Computed values

Crystal  Space group  System  Functional  Calculated electronic band gap [eV]  measured
InGa2As3 (100)  Imm2  4.1 Å thick layer  PBE0@PBE  2.88  -
MgO  -  thin film exposing the (001) face, roughly 8 angstroms thick  HSE06@PBE  5.19  -
FeSi-type PtAl (001)  -  9.8 Å thick layer  r²SCAN+rVV10  0.00  bulk PtAl (cubic chiral B20 (FeSi type), P213): band gap 0 eV (metallic, no gap)
Li2PtF6  P42/mnm  (001) surface, 9.2 Å film  HSE06@PBE  4.69  -
AlVC2  P6_3mc  -  DFT-HSE06  1.21  -
CsCl-type LiPd  Pm-3m  -  revPBE  0.00  -
In2SbBi  R3m  (11-20) surface, 7.2 Å film  DFT-HSE06  0.66  -
phenacite-type Ge3N4 (0001)  -  4.6 Å thick layer  HSE06@PBE  1.55  -